Computed values

DFT-PBEsol gives an As-on-Se substitution in BeZn₃Se₄ (P-43m, no. 215) (1-in-16 replacement) a computed maximum gap around the Fermi energy of 1.663 eV and a computed HOMO-LUMO gap of 0.000 eV.
Measurements on undoped AlN (phase not stated) find a band gap of 6.2 eV (extrapolated to 0 K, Varshni fit). r2SCAN0 gives a Sc-on-Al substitution in AlN (P4₂/mnm, no. 136) (1-in-32 replacement) a computed maximum gap around the Fermi energy of 6.221 eV and a computed HOMO-LUMO gap of 6.221 eV.
DFT-HSE06 gives a Ti-on-Lu substitution in Lu₂Sn₂O₇ (Fd-3m, no. 227) (1-in-8 replacement) (remark: doubtful) a computed maximum gap around the Fermi energy of 2.461 eV.
DFT-HSE06 predicts that a neutral Ni-on-Pt antisite in a sheet of Pt3NiO8 (36-atom cell) has a computed maximum gap around the Fermi energy of 2.160 eV and a computed HOMO-LUMO gap of 2.160 eV.
OFR2 predicts that CdZn₇S₆Te₂ (Cm, no. 8) has a computed maximum gap around the Fermi energy of 0.920 eV and a computed HOMO-LUMO gap of 0.920 eV.
DFT-r2SCAN gives S substituting for O (6-fold site) in RbSr2BiO5 (Immm) (1 in 20) a computed maximum gap around the Fermi energy of 1.701 eV and a computed HOMO-LUMO gap of 1.701 eV.
SOGGA11 gives an As-on-Te substitution (site 1 of 6) in Sc₂Te₃ (P-1, no. 2) (1-in-24 replacement) a computed maximum gap around the Fermi energy of 0.222 eV and a computed HOMO-LUMO gap of 0.000 eV.
DFT-HSE06 predicts that an Al-on-Zn substitution in CsAuZnSe₂ (Cmme, no. 67) (dopant: Al, 25%) has a computed maximum gap around the Fermi energy of 2.333 eV and a computed HOMO-LUMO gap of 0.000 eV.
DFT-HSE06 gives CdHg₆ZnSe₈ (P-42m, no. 111) a computed maximum gap around the Fermi energy of 0.287 eV and a computed HOMO-LUMO gap of 0.287 eV.
DFT-HSE06 predicts that a neutral Ga antisite on the In site in InGa₂As₃ (Pmm2, no. 25) (24-atom simulation cell) has a computed maximum gap around the Fermi energy of 0.848 eV and a computed HOMO-LUMO gap of 0.848 eV.
DFT-HSE06 gives a neutral interstitial H atom in Zn₃Se₂Te (C222, no. 21) (24-atom simulation cell) (remark: doubtful: a missing or small moment may come from starting with too little spin, or none) a computed maximum gap around the Fermi energy of 1.791 eV and a computed HOMO-LUMO gap of 0.000 eV.
rev-vdW-DF2 gives CdHg₂S₂Se (C2, no. 5) a computed maximum gap around the Fermi energy of 0.897 eV and a computed HOMO-LUMO gap of 0.897 eV.
In the lab, undoped Cu2SiS3 (Cc) shows a band gap of 2.56 eV (powder). HSE12 predicts that O substituting for S (site 3 of 3) in Cu2SiS3 (Fdd2) (1 in 12) has a computed maximum gap around the Fermi energy of 2.581 eV and a computed HOMO-LUMO gap of 2.581 eV.
r2SCAN+rVV10 gives a neutral Zn-on-Cd antisite (site 1 of 3) in Cd3Zn4O7 (R3m) (42-atom cell) a computed maximum gap around the Fermi energy of 0.334 eV and a computed HOMO-LUMO gap of 0.334 eV.
In the lab, undoped ZnGeAs2 (chalcopyrite, I-42d) shows a band gap of 1.15 eV (300 K). DFT-HSE06 gives a Pd-on-Zn substitution in chalcopyrite ZnGeAs₂ (I-42d, no. 122) (dopant: Pd, 12.5%) a computed maximum gap around the Fermi energy of 0.420 eV and a computed HOMO-LUMO gap of 0.000 eV.
TASK predicts that a La-on-Sr substitution (site 3 of 5) in ordered Sr₁.₂₅Ca₀.₇₅Si (Pm, no. 6) (1-in-10 replacement) has a computed maximum gap around the Fermi energy of 0.948 eV and a computed HOMO-LUMO gap of 0.000 eV.